{"formula": "double perovskite Nd2CoMnO6", "case": "at 300 K", "xc": "r²SCAN+U", "a-axis lattice thermal conductivity of a single 100 nm grain [W/(m K)]": 3.8, "intragrain lattice thermal conductivity along b for a grain size of 100 nm [W/(m K)]": 3.2, "c-axis κ_ph within one 100 nm crystallite [W/(m K)]": 4.0}
{"formula": "Bi3O2S3", "sg": "I4/mmm", "case": "electrons", "xc": "r²SCAN+SOC", "remark": "The undoped crystal's own electrons and holes change the coefficient by 10 μV/K or more up to 10¹⁹ per cm³ at 300 K, up to 10¹⁹ at 600 K and up to 10²⁰ at 900 K, and the second set's often at heavier doping and lower temperature too. Those values hang on the gap, and on giving electrons and holes the same relaxation time. r2SCAN usually makes a gap too narrow. HSE06 gives these bands a gap of 0.36 eV", "Seebeck coefficient (1e+18 cm⁻³ doping, 900 K) [μV/K]": -81, "Seebeck coefficient (1e+19 cm⁻³ doping, 900 K) [μV/K]": -85, "Seebeck coefficient (1e+20 cm⁻³ doping, 900 K) [μV/K]": -105}
{"formula": "Ruddlesden-Popper Ca2MnO4", "sg": "I41/acd", "xc": "r²SCAN+U and HSE06", "high-frequency dielectric constant ε_∞": 4.91, "ε_ionic": 16.7, "optical index n": 2.22, "linear birefringence": 0.046, "optical reflectivity at photon energies below E_g": 0.143, "clamped-ion polarisability [Å³ per formula unit]": 10.9}
{"formula": "As2SeS2", "sg": "P21/c", "case": "at 300 K", "xc": "r²SCAN+rVV10", "median group velocity of heat-carrying phonons along the direction of highest thermal conductivity [km/s]": 1.6, "τ_median of heat carriers along the axis of largest κ [ps]": 16}
{"formula": "palladseite (Pd17Se15)", "xc": "r2SCAN", "remark": "without LO-TO splitting", "top zone-centre optical mode [1/cm]": 254}
{"formula": "calcite (CaCO3)", "xc": "r2SCAN", "remark": "without LO-TO splitting", "top zone-centre optical mode [1/cm]": 1443, "experiment": "CaCO3 (calcite, R-3c): highest zone-centre phonon = 1440 cm⁻¹ (powder, film, micro-Raman)"}
{"formula": "Pb4Zr3TiO12", "sg": "Cm", "case": "conduction-band electrons", "xc": "HSE06+SOC", "max. power factor/τ (Seebeck magnitude ≥ 100 μV/K, T = 300 K) [×10¹⁰ W/(m K² s)]": 4.9}
{"formula": "BaZnZr2N4", "sg": "Cmcm", "case": "p-type carriers", "xc": "HSE06+SOC", "Seebeck coefficient (1e+18 cm⁻³ doping, 600 K) [μV/K]": 696, "Seebeck coefficient (1e+19 cm⁻³ doping, 600 K) [μV/K]": 498, "Seebeck coefficient (1e+20 cm⁻³ doping, 600 K) [μV/K]": 302, "Seebeck coefficient (1e+21 cm⁻³ doping, 600 K) [μV/K]": 126}
{"formula": "NbOBr3", "sg": "P-421m", "case": "at 300 K", "xc": "r²SCAN+rVV10", "median free path ℓ of the phonons that carry heat [nm]": 9.0, "thermal-conductivity-weighted median phonon group velocity [km/s]": 3.8, "τ_median of heat-conducting phonons [ps]": 1.7}
{"formula": "arsenopyrite (FeAsS)", "xc": "r²SCAN+SOC", "remark": "The undoped crystal's own electrons and holes change the coefficient by 10 μV/K or more up to 10¹⁸ per cm³ at 600 K and up to 10²⁰ at 900 K, and the second set's often at heavier doping and lower temperature too. Those values, of which some even have their sign reversed, hang on the gap, and on giving electrons and holes the same relaxation time. r2SCAN usually makes a gap too narrow", "undoped electrical conductivity over relaxation time along the best-conducting direction at 600 K [×10¹⁸ per Ω m s]": 0.0055, "undoped electrical conductivity over relaxation time along the best-conducting direction at 900 K [×10¹⁸ per Ω m s]": 0.13, "undoped electrical conductivity over relaxation time along the second principal axis at 600 K [×10¹⁸ per Ω m s]": 0.0054, "undoped electrical conductivity over relaxation time along the second principal axis at 900 K [×10¹⁸ per Ω m s]": 0.12, "undoped σ/τ along the least conducting axis at 600 K [×10¹⁸ per Ω m s]": 0.0043, "undoped σ/τ along the least conducting axis at 900 K [×10¹⁸ per Ω m s]": 0.10}
{"formula": "Er(OH)2Cl", "sg": "P21/m", "case": "conduction-band electrons", "xc": "HSE06", "Seebeck coefficient (1e+18 cm⁻³ doping, 900 K) [μV/K]": -644, "Seebeck coefficient (1e+19 cm⁻³ doping, 900 K) [μV/K]": -447, "Seebeck coefficient (1e+20 cm⁻³ doping, 900 K) [μV/K]": -255, "Seebeck coefficient (1e+21 cm⁻³ doping, 900 K) [μV/K]": -100}
{"formula": "DyPdSb", "sg": "P63mc", "case": "conduction-band electrons", "xc": "HSE06", "Seebeck coefficient (1e+18 cm⁻³ doping, 600 K) [μV/K]": -5, "Seebeck coefficient (1e+19 cm⁻³ doping, 600 K) [μV/K]": -7, "Seebeck coefficient (1e+20 cm⁻³ doping, 600 K) [μV/K]": -27, "Seebeck coefficient (1e+21 cm⁻³ doping, 600 K) [μV/K]": -74}